MACE-MPA-0 (machine-learned potential) gives rhombohedral BaSc2HfO6 in R32 a volume of 13.5 Å³/atom. GFN1-xTB (tight binding) gives a free-standing 2D crystal of tungsten disulfide (WS2) (+4.5% uniaxial strain along the shortest lattice vector, other dimensions fixed) (remark: without LO-TO splitting) a highest zone-center phonon frequency of 435 cm-1. SevenNet-l3i5 (machine-learned potential) predicts that tetragonal Ba3TaTi2O9 in P4/mmm (-1.5% uniaxial strain parallel to [100]) has an energy relative to the unstrained cell of 2.255 meV/atom and a uniaxial stress, positive in tension of -3.616 GPa. PBE+D3 predicts that rhombohedral BiInGa2O6 in R-3 (R-3 chemical order, 0% hetero-pairs) (remark: doubtful: it relaxed to a cell whose proportions differ from the given one's by over 8%) has an energy relative to the R3 order of -8.722 meV/atom. As measured, Sc2O3 (phase not stated) at ambient pressure has a static permittivity of 14 (single crystal, 298 K, 50 Hz to 50 kHz). PBEsol predicts that rhombohedral scandium oxide (Sc2O3) in R-3c (at p = 2 GPa) has a static dielectric constant of 19.7. SevenNet-l3i5 (machine-learned potential) predicts that cubic Ga4Sb3As in P-43m (-1% uniaxial strain parallel to [001]) has a volume of 27.9 Å³/atom. PBEsol predicts that trigonal Cu2GaAlO4 in P-3m1 (remark: doubtful) has a hole mass (harmonic mean over directions) of 2.284 m_e. When unstrained SiC (27R, R3m) is measured, a = 3.079, c = 67.996 Å and the density is 3.21 g/cm³. PBEsol predicts that 27R-silicon carbide ((0001) plane strained biaxially by -2.4%) has a lattice constant a of 3.006 Å, a lattice constant c of 68.40 Å, a density of 3.358 g/cm³, a mean distance to the nearest neighbour of 1.853 Å, a shortest distance from C to its first shell of neighbours of 1.852 Å and a longest distance from C to its first shell of neighbours of 1.887 Å. In the lab, SnO2 (P42/mnm) shows a volume of 11.92 Å³/atom (diffraction). rigid-ion Morse (force field) gives anatase-type tin dioxide a volume of 13.2 Å³/atom. r²SCAN gives monoclinic Ta2Nb3N5 in C2/m a volume of 10.8 Å³/atom. MACE-MPA-0 (machine-learned potential) predicts that hexagonal ZnIn2SnO6 in P-6m2 has a volume of 13.2 Å³/atom. PET-OMAD-S (machine-learned potential) predicts that rhombohedral Al7As6Sb in R3m has a volume of 23.7 Å³/atom. Measurements on Mo3Ga (Pm-3n) find a volume of 15.06 Å³/atom (40 K, diffraction). PBEsol predicts that A15 Mo3Ga has a volume of 14.8 Å³/atom. PET-OMat-S (machine-learned potential) gives γ′-tetranickel nitride a lowest optical phonon at the zone centre (negative if imaginary) of 116.2 cm⁻¹. PBE gives a free-standing 2D crystal of Ge2SbAlS5 (biaxial in-plane strain ε = -0.8%) an energy relative to the unstrained cell of 1.117 meV/atom and a mean in-plane stress, positive in tension of -1.667 N/m. WC gives monoclinic Pt2PdIrSi4 in Pm a computed band gap of 0.00 eV. PET-OMat-S (machine-learned potential) gives trigonal Pd5CuSn6 in P-3m1 a shear modulus (Hill average) of 20.71 GPa, a Young's modulus (Hill average) of 57.77 GPa, an elastic constant C11 of 99.21 GPa, an elastic constant C12 of 82.35 GPa, an elastic constant C13 of 85.02 GPa and an elastic constant C33 of 132.4 GPa. r²SCAN gives WReTe4 in P-6m2 (at 6 GPa) a density of states within about 0.2 eV of the Fermi level of 0.533 states/eV per atom. In experiments on HfC (Fm-3m), the formation enthalpy is -209.7 kJ/mol (fcc). PBE predicts that rock-salt HfC in Fm-3m has a formation energy of -0.99 eV/atom. PET-MAD-S 1.6 (machine-learned potential) predicts that Al6PAs5 in Cm has a lowest optical phonon at the zone centre (negative if imaginary) of 75.57 cm⁻¹. optB88-vdW gives ScWAs2 in P-6m2 (at 7.5 GPa) a density of states within about 0.2 eV of the Fermi level of 0.648 states/eV per atom. In experiments on SrNbO3 (Pnma), the volume is 13.07 Å³/atom (diffraction). PBE predicts that tetragonal SrNbO3 in P4/mbm has a volume of 13.4 Å³/atom. PBEsol predicts that MgZn2O3 in Cm (Cm order with 44% unlike pairs) has a volume of 11.8 Å³/atom. PBE0@PBE predicts that tetragonal Ag2YInTe4 in I-4 has a computed band gap of 2.57 eV. r²SCAN gives HfTaV2S8 in P2/m a spin polarisation near the Fermi level of 74.46 % and a largest spin moment on one atom of 1.442 μB. PBEsol gives orthorhombic Nb5V2C3N4 in Imm2 ((001) plane strained biaxially by +2.4%) a lattice constant a of 3.144 Å, a lattice constant b of 4.431 Å, a lattice constant c of 21.07 Å, a density of 7.448 g/cm³, a mean distance to the nearest neighbour of 2.145 Å and a shortest distance from C to its first shell of neighbours of 2.134 Å. PBE predicts that WTi2VO8 in C222 has a density of states within about 0.4 eV of the Fermi level of 0.460 states/eV per atom, a spin polarisation near the Fermi level of 44.90 % and a largest spin moment on one atom of 1.721 μB. Experiment gives Ta (Im-3m) a volume of 18.01 Å³/atom (diffraction). RPBE predicts that cubic tantalum (Ta) in Im-3m has a volume of 18.7 Å³/atom. Measurements on V2O4 (alpha, P21/c) find a formation enthalpy of -1427.2 kJ/mol (298 K). LDA predicts that trigonal vanadium dioxide (VO2) in P-3m1 (remark: doubtful: it includes the strain energy of another functional's geometry) has a formation energy of -2.51 eV/atom. PET-OMat-S (machine-learned potential) gives tetragonal WCo6 in I4/mmm a shear modulus (Hill average) of 95.48 GPa, a Young's modulus (Hill average) of 248.4 GPa, a Poisson's ratio (Hill average) of 0.301, a longitudinal speed of sound in a polycrystal of 5.523 km/s, a transverse speed of sound in a polycrystal of 2.949 km/s and an elastic Debye temperature of 433.1 K. HSE06@PBE predicts that Cs2RbI3 in I4/mmm (+3% uniaxial strain along [001], other dimensions held) has a computed band gap of 4.79 eV. MACE-MPA-0 (machine-learned potential) gives Sc2GaAl3N6 in Cm a formation energy of -1.28 eV/atom.